DFT results

Crystal & Space group & Case & measured & Method & Remark & Result \\
\hline
CsKSb$_{2}$SSe$_{3}$ & P1 & - & - & PET-OMAD-S (machine-learned potential) & - & formation energy -0.68 eV/atom \\
PTaO$_{4}$ & Amm2 & - & - & r2SCAN & - & density 4.628 g/cm³; mean distance to the nearest neighbour 1.695 Å; lattice constant a 6.593 Å; lattice constant b 5.484 Å; lattice constant c 5.477 Å; mean distance from the P site to its 6 nearest neighbours 2.825 Å \\
Pb$_{3}$CaTe$_{4}$ & Cmmm & - & - & HSE12s+SOC & - & calculated smallest direct gap 0.190 eV \\
Cs$_{5}$K$_{3}$S$_{2}$Se$_{2}$ & Cm & uniaxially strained by -1.2% along [100] & - & PBEsol & - & volume 41.5 Å³/atom \\
Ta5Cr & C2/m & +2% uniaxial strain along [001] & - & PBEsol & - & density of states within about 0.2 eV of the Fermi level 1.216 states/eV per atom; energy relative to the unstrained cell 3.723 meV/atom; uniaxial stress, positive in tension 3.439 GPa \\
ordered Cs$_{0.5}$K$_{0.5}$H & R3m & - & - & PBEsol & without LO-TO splitting & highest zone-center phonon 743 cm-1 \\
ordered Cd$_{0.8}$Hg$_{0.2}$Te & I$\bar{4}$m2 & - & - & Stillinger-Weber (force field) & - & elastic constant C44 22.14 GPa; Poisson's ratio (Hill average) 0.308; longitudinal speed of sound in a polycrystal 3.273 km/s; transverse speed of sound in a polycrystal 1.724 km/s; elastic Debye temperature 177.3 K \\
Ga$_{4}$N$_{3}$As & P3m1 & - & - & r²SCAN+SOC & - & calculated band gap 0.00 eV \\
Mg$_{2}$SnPbS$_{2}$Se$_{2}$ & Cm & uniaxially strained by +2% along [001] & - & PBE0-1/3 & - & calculated band gap 2.52 eV \\
ScCo$_{2}$Hf & Fm$\bar{3}$m & - & - & HSE03 & - & calculated band gap 0.00 eV \\
HfAu$_{2}$In & Fm$\bar{3}$m & - & volume = 17.28 Å³/atom (diffraction) & vdW-DF2 & - & volume 21.5 Å³/atom \\
ordered Si$_{0.5}$Ge$_{0.25}$Sn$_{0.25}$ & R3m & (0001)-plane biaxial strain: +2.4% & - & PET-MAD-S 1.6 (machine-learned potential) & - & energy relative to the unstrained cell 11.79 meV/atom; mean in-plane stress, positive in tension 3.150 GPa \\
Au5Al & Cmmm & - & - & EAM (force field) & - & bulk modulus 144 GPa \\
ordered Mg$_{0.25}$Cd$_{0.75}$S & P3m1 & - & - & PBEsol & without LO-TO splitting & highest zone-center phonon 355 cm-1 \\
BaFeRhP$_{2}$ & I$\bar{4}$m2 & - & - & PBEsol & - & elastic constant C33 126.7 GPa; elastic constant C44 46.31 GPa; Poisson's ratio (Hill average) 0.251; longitudinal speed of sound in a polycrystal 5.240 km/s; transverse speed of sound in a polycrystal 3.021 km/s; elastic Debye temperature 379.0 K \\
K$_{2}$CdF$_{6}$ & Fm$\bar{3}$m & at the lattice parameters of Rb$_{2}$CdF$_{6}$ & - & WC & doubtful: a missing or small moment may come from starting with too little spin, or none & density of states within about 0.2 eV of the Fermi level 1.014 states/eV per atom \\
HfTi$_{2}$N$_{2}$ & Immm & at p = 2.5 GPa & - & r2SCAN & - & density of states within about 0.2 eV of the Fermi level 0.388 states/eV per atom \\
Nb$_{2}$TiSiC$_{4}$ & P3m1 & under uniaxial strain of +2.4% in the [11$\bar{2}$0] direction, other dimensions fixed & - & PBEsol & without LO-TO splitting & highest zone-center phonon 683 cm-1 \\
AuNbF$_{6}$ & Fm$\bar{3}$m & - & - & SCAN+rVV10 & - & calculated band gap 2.26 eV \\
In$_{2}$AlGa$_{2}$P$_{4}$As & Cm & - & - & PBEsol & doubtful & mean electronic relative permittivity 10.97; long-wavelength refractive index (mean over directions) 3.312 \\
InAl$_{3}$P$_{2}$As$_{2}$ & R3m & ε$_{biax}$ = +2% in the (0001) plane, all other strains zero & - & r2SCAN & - & mean distance to the nearest neighbour 2.438 Å; shortest distance from P to its first shell of neighbours 2.370 Å; longest distance from P to its first shell of neighbours 2.540 Å \\
ordered Cd$_{0.5}$Hg$_{0.5}$Se & Cm & (001)-plane biaxial strain: +1.5% & - & PBEsol+D3 & - & volume 27.0 Å³/atom \\
Zr$_{3}$Sc$_{3}$Ru$_{2}$Pt$_{4}$ & I4/mmm & - & - & r²SCAN+D3(BJ)+SOC & - & volume 17.5 Å³/atom \\
Ga$_{4}$Cd & C2/m & - & - & BLYP & doubtful: it relaxed to a cell whose proportions differ from the given one's by over 8% & volume 24.3 Å³/atom \\
In$_{2}$AlP$_{2}$As & P$\bar{3}$m1 & at the lattice parameters of In$_{2}$AlP$_{2}$Sb & - & r²SCAN+rVV10 & - & density of states within about 0.2 eV of the Fermi level 0.434 states/eV per atom \\
NbZrCN & R3m & - & - & r2SCAN & - & volume 11.7 Å³/atom \\
HgZn$_{3}$S$_{2}$Se$_{2}$ & P3m1 & - & - & r2SCAN & - & lowest optical phonon at the zone centre (negative if imaginary) 26.82 cm⁻¹; lattice thermal conductivity across the c axis at 300 K 3.182 W/(m K) \\
LiAgPb$_{2}$Cl$_{6}$ & R3 & - & - & SCAN & - & electron effective mass 1.41 m_e \\
La$_{2}$CoCuC & P4/mmm & - & - & SevenNet-0 (machine-learned potential) & - & volume 20.6 Å³/atom \\
CsCN (cesium cyanide) & Pmmn & - & - & PBEsol & without LO-TO splitting & highest zone-center phonon 2107 cm-1 \\
Pt2Si & I4/mmm & +2.4% biaxial strain in the (100) plane, other dimensions held & - & BLYP & without LO-TO splitting & highest zone-center phonon 251 cm-1 \\
V$_{2}$Mn$_{3}$ & I4/mmm & - & - & PET-OMat-S (machine-learned potential) & - & formation energy -0.20 eV/atom \\